First-principles data

Compound & Symmetry & Case & Method & Volume [Å³ per atom] & experimental value \\
\hline
zinc(II) selenide (ZnSe) & P4$_2$/mnm & +1.5% biaxial strain in the (100) plane & hybrid DFT (HSE06) & 24.6 & unstrained ZnSe (F-43m): volume = 22.55 Å³/atom (diffraction) \\
Ta$_4$C$_3$P & R$\bar{3}$m & - & DFT-PBEsol & 12.1 & - \\
InB$_3$P$_3$As & Cm & -1% biaxial strain in the (001) plane & PET-OMat-S (machine-learned potential) & 15.4 & - \\
Zr$_4$HfCrN$_6$ & C2/m & - & DFT-PBEsol & 12.5 & - \\
Cs$_4$BeAs$_2$ & R$\bar{3}$m & - & DFT-PBEsol & 41.4 & - \\
HfZr$_2$S$_5$Te & P1 & P1 order with 44% unlike pairs & rev-vdW-DF2 & 24.1 & - \\
Sc$_4$ZrNi$_5$ & P4/mmm & - & MACE-MPA-0 (machine-learned potential) & 16.2 & - \\
body-centered cubic aluminium & - & at 10 GPa & OFR2 & 14.6 & Al (Fm-3m) at ambient pressure: volume = 16.41 Å³/atom (diffraction) \\
Ti$_3$Ni$_2$Cu & P$\bar{3}$m1 & - & EAM (force field) & 14.3 & - \\
rock-salt indium(II) telluride & - & -1% uniaxial strain along [110] & DFT (LDA) & 28.0 & unstrained InTe (Fm-3m): volume = 29.22 Å³/atom (diffraction) \\
In2Ga3P4As & Cm & at 2 GPa & GFN1-xTB (tight binding) & 23.2 & - \\
Ti12CO3N2 & Cmm2 & at 2.5 GPa & DFT-PBEsol & 12.0 & - \\